| formula | symmetry | system | theory | calculated electronic band gap [eV] | experiment |
|---|---|---|---|---|---|
| Si2GeO6 | #21 | +1.6% biaxial strain in the (001) plane, other dimensions held | BLYP | 4.46 | - |
| Ti2W3CN4 | #156 | -1% biaxial strain in the (0001) plane | revPBE | 0.00 | - |
| WMoTe4 | #187 | +2% biaxial strain in the (0001) plane | optB88-vdW | 0.50 | - |
| ScInAlN3 | #156 | - | GGA-PBEsol | 1.62 | - |
| Cd2ZnCl6 | #164 | +3% uniaxial strain along [11-20] | PBE0@PBE | 5.70 | - |
| CoCuSn2 | P-6m2 | -3% uniaxial strain along [11-20] | GGA-PBE | 0.00 | - |
| MgIr2O4 | Fd-3m | +3% biaxial strain in the (001) plane, other dimensions held | mBJ | 2.41 | - |
| Ba4As3 | #220 | - | r²SCAN+rVV10 | 0.00 | - |
| NiWO4 | #13 | -0.75% biaxial strain in the (001) plane | r²SCAN | 1.59 | NiWO4 (P2/c): optical gap 3.0 eV (from a Tauc plot that assumes an indirect gap, at room temperature, by optical absorption, on a platelet of compacted powder) |
| Bh CoPt | P-6m2 | - | WC | 0.00 | CoPt (phase not stated): band gap 0 eV (metallic, no gap) |
| MgZn2Se3 | Imm2 | +3% uniaxial strain along [001] | HSE06@PBE | 2.59 | - |
| SrPbF4 | #129 | - | HSE06@PBE | 5.38 | - |
| Cs2SiF6 | #225 | on the lattice of Tl2SiF6 | rev-vdW-DF2 | 7.80 | - |
| KLiSO | #156 | - | revPBE | 0.84 | - |
| YScO3 | Pm-3m | - | mBJ | 3.25 | YScO3 (phase not stated): band gap 5.8 eV (film, co-sputtered on Ge) |
| HfZr2TiO8 | I-4 | - | GGA-PBEsol | 3.37 | - |